DFT results

## Cu₃Al₂InO₆ (#12)
PBEsol results
volume: 11.1 Å³ per atom

## cubic HgTe (#216)
PBEsol results
volume: 34.6 Å³ per atom
lab value: volume = 33.50 Å³/atom (diffraction)

## Li₂AlGaTe₄ (#82)
PBEsol results
volume: 29.5 Å³ per atom

## CuAu-ordered InGaSb₂
PBEsol+D3(BJ) results
volume: 31.0 Å³ per atom

## TiMoSe₄ (#51)
PBE+D3(BJ) results
volume: 20.2 Å³ per atom

## Ru (#225)
PBEsol results
volume: 13.4 Å³ per atom
lab value: Ru (P63/mmc): volume = 13.57 Å³/atom (diffraction)

## PbCdSe2 (Pmn21)
PET-OMat-S (machine-learned potential) results
volume: 28.2 Å³ per atom

## BaSnF₄ (#129)
rev-vdW-DF2 results
volume: 17.4 Å³ per atom

## SrCaZn₄P₄ (#12)
PBEsol results
volume: 19.2 Å³ per atom

## MnZnS₂ (#156)
SevenNet-l3i5 (machine-learned potential) results
remark: not the ground state
volume: 21.3 Å³ per atom

## SnPtS₂Se₂ (#6)
rev-vdW-DF2 results
volume: 22.0 Å³ per atom

## TaSiC₂ (#160)
PBE results
volume: 12.4 Å³ per atom

## Mn2NiO3 (P-3m1)
PBEsol results
volume: 9.8 Å³ per atom

## CdBeSeTe (#156)
PBE results
volume: 26.0 Å³ per atom

## MnNiCl₂I₂ (#8)
LDA results
volume: 23.8 Å³ per atom

## Li₆VBr₈ (#225)
r²SCAN results
volume: 21.6 Å³ per atom

## TiSnGe₄Si₂O₁₆ (#25)
MACE-MPA-0 (machine-learned potential) results
volume: 9.7 Å³ per atom

## HfCl4 (P2/c)
PBE+D3(BJ) results
volume: 27.3 Å³ per atom
lab value: volume = 27.35 Å³/atom (diffraction)

## B20 RuGe (#198)
PBE results
volume: 14.8 Å³ per atom

## MgFeF₄ (#65)
PET-OMat-S (machine-learned potential) results
volume: 12.1 Å³ per atom

## BeGeAs₂ (#156)
PET-MAD-S 1.6 (machine-learned potential) results
volume: 20.1 Å³ per atom

## In₂Sb₂SeTe₅ (#1)
PBE+D3(BJ) results
volume: 30.1 Å³ per atom

## TaAsCl (#160)
rev-vdW-DF2 results
volume: 19.9 Å³ per atom

## BiSbSeTe₂ (#8)
PBE+D3(BJ) results
volume: 30.6 Å³ per atom